Simulation summary

MACE-MPA-0 (machine-learned potential) gives TlSrO₆Br (space group P312) a cell volume per atom of 15.6 Å³ per atom.

r²SCAN+rVV10 predicts that SnSb₂Te₄ (space group R-3m) (under an applied pressure of 6 GPa) has a cell volume per atom of 29.0 Å³ per atom. When SnSb2Te4 (R-3m) at ambient pressure is measured, the volume is 31.94 Å³/atom (diffraction).

r²SCAN gives Al₄In₂N₅Sb (space group P3m1) a cell volume per atom of 14.4 Å³ per atom.

GGA-PBEsol predicts that Zn₃Cu₂Ni₃ (space group Immm) (biaxial ε∥ = +1.5%, (001) plane) has a cell volume per atom of 11.7 Å³ per atom.

r²SCAN predicts that Ta (space group Fm-3m) has a cell volume per atom of 18.7 Å³ per atom. When Ta (P-421m) is measured, the volume is 18.44 Å³/atom (295 K, diffraction).

HSE predicts that Zr₄Mg₅ (space group I4/mmm) (biaxial ε∥ = +2%, (110) plane) has a cell volume per atom of 23.2 Å³ per atom.

r²SCAN predicts that HgAg₂SiS₃Te (space group Cm) has a cell volume per atom of 24.3 Å³ per atom.

PET-OMAD-S (machine-learned potential) predicts that Si6CSn4Ge (space group P1) (at 2 GPa) has a cell volume per atom of 21.6 Å³ per atom.

mBEEF predicts that ZrY₂O₃ (space group P-3m1) has a cell volume per atom of 13.2 Å³ per atom.

GGA-PBEsol gives Ga₂Ca₂O₅ (space group Ima2) a cell volume per atom of 12.1 Å³ per atom.

GGA-PBEsol gives VCoO₄ (space group Cmmm) (biaxial ε∥ = +1%, (100) plane) a cell volume per atom of 9.1 Å³ per atom.

MS1 predicts that PuAs (space group Fm-3m) has a cell volume per atom of 24.1 Å³ per atom.